First-principles data

zinc-blende GaSb in No. 216
functional: vdW-DF-cx
elastic constant C33: 77.7 GPa
elastic constant C44: 38.3 GPa
elastic constant C66: 38.3 GPa
observed: C44 43.22 GPa (cubic)

wurtzite MgTe
functional: LAK
lattice constant a: 4.616 Å
lattice constant c: 7.523 Å
observed: a = 4.53, c = 7.34 Å (wurtzite)

CsCl-type TlCl
functional: DFT-LDA
remark: of the electrons alone, at long wavelengths
refractive index: 2.52
birefringence: 0.000
observed: refractive index 2.25 (printed as n_e)

chalcopyrite CdGeAs2
functional: vdW-DF-cx
longitudinal speed of sound: 4.16 km/s
transverse speed of sound: 2.23 km/s
Debye temperature: 251 K
observed: longitudinal speed of sound 3.78 km/s, Debye temperature 241 K (chalcopyrite, calorimetric, 0 K value, low-temperature specific heat)

Heusler Ni2MnSn in Fm-3m
functional: PET-OMATPES (a learned potential that was trained on r²SCAN), at its own relaxed structure and not DFT's
energy of formation: -0.28 eV per atom
observed: formation enthalpy -119 kJ/mol (give or take 0.03, by high-temperature direct reaction calorimetry)

LaVO4 in P21/c
functional: GGA-PBEsol
highest phonon at Γ with LO-TO splitting: 928 cm⁻¹

GdPd3 in Pm-3m
functional: GGA-PBE
energy of formation: -0.84 eV per atom
observed: formation enthalpy -319 kJ/mol (powder, direct synthesis calorimetry)

rock-salt BaSe in No. 225
functional: r²SCAN+D4
isotropic shear modulus: 23.3 GPa
isotropic Young's modulus: 58.5 GPa
isotropic Poisson's ratio: 0.254
elastic constant C11: 91.4 GPa
elastic constant C12: 13.8 GPa
elastic constant C13: 13.8 GPa

antifluorite Na2S
functional: GGA-PBE
elastic constant C33: 53.8 GPa
elastic constant C44: 17.4 GPa
elastic constant C66: 17.4 GPa
observed: C44 21.3 GPa (antifluorite)

Tl2TeBr6 in No. 128
functional: optB88-vdW
energy of formation: -0.64 eV per atom

CdMoTeO6 in No. 113
functional: r²SCAN+rVV10
energy of formation: -1.68 eV per atom

diopside (CaMgSi2O6)
functional: PET-OMat, Reuss's bound at 300 K, on a structure that the potential relaxed and DFT didn't
bulk modulus: 85 GPa
observed: bulk modulus 114 GPa (diopside, 298 K, isothermal)

B1 RbI
functional: B3LYP
static permittivity: 5.7
observed: static permittivity 5 (NaCl structure, 350 K)

L21-Ni2TiAl
functional: r²SCAN
cohesive energy: 5.03 eV per atom

NbI5 in No. 2, based on the r²SCAN-rVV10 crystal structure
functional: r²SCANh
computed least direct gap: 1.46 eV

B1 LiCl, at the r2SCAN geometry
functional: AFQMC
cohesive energy: 3.63 eV per atom
observed: cohesive energy 682 kJ/mol (heats of formation)